crystal, symmetry, system, theory, remark, result, experimental value
AlLuO₈Ta₂, P2, -, PBE, -, reciprocal of the direction-averaged inverse hole effective mass 1.905 m_0, -
Au₂HgSn, P6̄m2, at 2 GPa, PBE, -, DOS within ~0.4 eV of EF 0.346 states/eV per atom, -
S₈Se₂Sn₅, P3̄m1, P-3m1 order with 10% unlike pairs, PBE+D3(BJ), -, energy relative to the P3m1 ordering 0.112 meV atom⁻¹, -
OsSeTe, Pmn2₁, -, PBE, -, average electron effective mass 0.43 m_0, -
ThCr2Si2-type Ir₂Si₂Y, -, at 9 GPa, LDA, without LO-TO splitting, highest-frequency Γ mode without LO–TO splitting 551 1/cm, -
AlB3N2P2, P3m1, -, PBEsol, -, cell volume per atom 10 Å^3/atom, -
BiInSe₄Sn, -, two-dimensional crystal, LDA, doubtful, EA 5.2 eV, -
Mo₃S₅Te, -, two-dimensional crystal, PBE, -, mean distance to the closest neighbouring atom 2.369 Å; thickness between the outermost atoms 3.228 Å; a-axis length 5.729 Å; ⟨d⟩ from the Mo site to its 5 NNs 2.441 Å, -
TaNb3P4, C2, -, LDA, -, cell volume per atom 15 Å^3/atom, -
In2Ga3AlP6, Cm, +3% uniaxial strain along [010], SCAN, -, calculated energy gap 1.4 eV, -
AlAsBN, P6̄m2, -, PBE+D3(BJ), -, lowest Γ-point phonon frequency excluding acoustic modes (imaginary reported as negative) -109.8 1/cm, -
Hg₆MgTi, P6̄m2, -, PBE, -, cell volume per atom 22 Å^3/atom, -
titanium orthosilicate (TiSiO₄), Pmc2₁, -, MACE-MPA-0 (machine-learned potential), -, lowest Γ-point phonon frequency excluding acoustic modes (imaginary reported as negative) -41.86 1/cm, -
B2 TiCu, Pm-3m, -, PBE, -, ρ 6.297 g/cm³; mean distance to the closest neighbouring atom 2.672 Å; a-axis length 3.086 Å; shortest interatomic distance involving Cu 2.672 Å, TiCu (amorphous): density 6.25 g/cm³
CoFe₂Mn₂Ni₃, P4mm, at 20 GPa, PBE, -, DOS within ~0.2 eV of EF 1.791 states/eV per atom; largest atomic spin magnetic moment 0.563 μ_B, -
Co₃Ru, C2/m, -, PBE, -, enthalpy of formation 0.1 eV atom⁻¹, -
MoS₃Se₃W₂, Cm, "+1.6% biaxial strain in the (001) plane, other dimensions held", mBJ, -, calculated energy gap 1.1 eV, -
germanous oxide (GeO), -, two-dimensional crystal, LDA, -, calculated energy gap 2.8 eV, -
MoS₄W, -, "two-dimensional crystal, +1.5% uniaxial strain in its plane, at right angles to a shortest lattice vector", GFN1-xTB (tight binding), -, lowest Γ-point phonon frequency excluding acoustic modes (imaginary reported as negative) 115.0 1/cm, -
LaBMnO5, P31, -, r2SCAN, -, largest atomic spin magnetic moment 2.770 μ_B, -
Pt₉Re, P6̄m2, -, LDA, -, ρ 21.89 g/cm³; mean distance to the closest neighbouring atom 2.708 Å; a-axis length 2.731 Å; lattice parameter c 22.81 Å; ⟨d⟩ from the Pt site to its 12 NNs 2.759 Å, -
Eu2Cu3P2As2, Ibam, -, PBE+U, -, enthalpy of formation -0.6 eV atom⁻¹, -
HgZn2S3, P3m1, +1% biaxial strain in the (0001) plane, HSE06@PBE, -, calculated minimum direct band gap 1.360 eV, -
ErTbNi2Al8, Cmmm, -, PBE, -, enthalpy of formation -0.4 eV atom⁻¹, -
AuHO, Aem2, -2.4% biaxial strain in the (100) plane, HSE06, "doubtful: the step to a band edge, which was taken from another method's bands, may not hold here", calculated energy gap 1.2 eV, -
CdCo₂O₅Si, P4/nmm, -, r2SCAN, -, largest atomic spin magnetic moment 2.690 μ_B, -
SSe₃W₂, -, "two-dimensional crystal, +2% uniaxial strain in its plane, at right angles to a shortest lattice vector", PBE, doubtful, ionization potential (IP) 5.1 eV, -
AgAu₂Ni, Pmm2, at 16 GPa, r2SCAN+rVV10, -, DOS within ~0.2 eV of EF 0.632 states/eV per atom; mean Fermi speed 4.332 10⁵ m/s, -
B₂NP, P3m1, +1% uniaxial strain along [0001], GFN1-xTB (tight binding), -, calculated minimum direct band gap 1.146 eV, -
rhombohedral BaTiO3, R3m, "+2% biaxial strain in the (0001) plane, other dimensions held", PBE, -, static dielectric constant 28, "unstrained BaTiO3 (trigonal, R3m): static permittivity 500 (173 to 203 K, approximate, below 1e8 Hz)"
fcc elemental magnesium, -, -, MACE-MPA-0 (machine-learned potential), -, cell volume per atom 23 Å^3/atom, Mg (P63/mmc): volume 23.24 Å³/atom (diffraction)
Mo₂ReS₈W, Pmm2, -1.5% uniaxial strain along [001], GFN1-xTB (tight binding), doubtful: it relaxed to a cell whose proportions differ from the given one's by over 8%, cell volume per atom 17 Å^3/atom, -